Calculations on BiSc(BO3)2 (space group #148) with HSE06 yield an average volume per atom of 11.4 A^3/atom. With the study of a defect (r²SCAN+rVV10, against HSE06's band edges), we obtain for interstitial H in cotunnite-type SnCl2 (space group Pnma) a mid-gap defect formation energy in the most favourable chemical-potential limit of 1.56 eV and a defect formation energy of interstitial hydrogen in the +1 charge state for EF at the top of the valence band of -0.40 eV. Calculations on CoRh2 (space group #189) with r²SCAN yield a highest magnetic moment on any atom of 2.26 μB, a saturation magnetization of 1.10 T, an unsigned degree of spin polarisation at EF of 8 % and an energy by which FM order is favored over the best competing order of 30 meV per magnetic atom. With r²SCAN, we obtain for Hf3Cu2Ag (space group P4/nmm) an average volume per atom of 17.7 A^3/atom. With r²SCAN, we obtain for CaLaAlO4 (space group #107) a crystal density of 5.30 g/cm³, a formation energy ΔEcp relative to the most competing phases of 29 meV per atom and an E_coh per atom of 6.47 eV/atom. Calculations on BaFe10Ge5 (space group #83) with r²SCAN, with faces that a learned potential relaxed and DFT didn't yield a 5 nm particle formation energy from slabs optimized with a machine learning potential rather than DFT of 0.114 eV/atom. With r²SCAN, we obtain for Y3PuGe3 (space group #161) a modulus of rigidity of 43 GPa and a Young's modulus of 106 GPa. Calculations on the (10-4) silver(I) selenide surface (space group #14) with r²SCAN yield an E_surf of 0.29 J/m². As measured, TeO3 (R-3c) has a volume of 11.35 Å³/atom (diffraction). Calculations on tellurium trioxide (space group #167) with r²SCANh yield an average volume per atom of 11.4 A^3/atom. Calculations on TiRe2Si2 (space group I4/mmm) with r²SCAN yield an average volume per atom of 13.8 A^3/atom. Calculations on magnesium silicon arsenide (space group #33) with LAK yield a net magnetic moment μ of 0.00 μB per atom. With r²SCAN, we obtain for RbNaGe2O5 (space group P21/c) an EST(h⁺) of 1.20 eV and a single-particle level of the hole polaron measured from the VBM of 2.61 eV. Calculations on the (10-14) La2Co5Ga2 surface (space group #166) with r²SCAN yield an E_surf of 1.33 J/m². With r²SCAN+rVV10, we obtain for Ba2Ca6Rh (space group #225) an average volume per atom of 42.3 A^3/atom. With LDA, we obtain for interstitial C in Hf6Pd16Al7 (space group Fm-3m) a binding energy of an extra carbon atom to the host lattice of 1.59 eV, a volume change on inserting one C atom of -0.3 Å^3 and a change in total cell magnetisation on addition of one carbon atom of 0.00 μB. Calculations on MgWN2 (space group #11) with r²SCAN+rVV10 yield a crystal density of 9.88 g/cm³, a formation energy ΔEcp relative to the most competing phases of 244 meV per atom, an E_coh per atom of 5.85 eV/atom and a DOS at the Fermi level of 0.24 per eV per atom. Calculations on Ba3Nb2O8 (space group #148) with r²SCAN yield a formation enthalpy of -3.16 eV/atom. With the study of a defect (r²SCAN, along one configuration coordinate), we obtain for Ni incorporated on the Cu sublattice in kesterite-type copper zinc silicon sulfide a width of the acceptor-related luminescence band at room temperature of 0.26 eV and a total Huang-Rhys (HR) factor of the defect centre of 6.5. Calculations on the (111) Ba3Pt7Au8 surface (space group #65) with r²SCAN yield a work function Φ of 3.93 eV. Calculations on the (110) Ba3NTe surface (space group #63) with PBEsol yield a work function Φ of 2.27 eV. Calculations on CdIn2GeP4 (space group I-42m) with r²SCAN+rVV10 yield a crystal density of 4.69 g/cm³, a formation energy ΔEcp relative to the most competing phases of 5 meV per atom and an E_coh per atom of 3.36 eV/atom. Calculations on Ca3Y2Ge5 (space group Cmcm) with r²SCAN yield an average volume per atom of 23.7 A^3/atom. With r²SCAN, we obtain for Na2Mg5HfTa4Ru4 (space group I4mm) an elongation of the Wulff shape of 1, a Wulff shape flatness of 6.34, a relative area of the most exposed facet family in the Wulff construction of 77 %, an average surface energy of the equilibrium crystal shape of 0.53 J/m², an energy of formation of a 5 nm nanocrystal of -0.132 eV/atom and a Wadell sphericity of the Wulff polyhedron of 0.55. With r²SCAN, we obtain for Ba3LaBC25F5 (space group P3) a net magnetic moment μ of 0.00 μB per atom.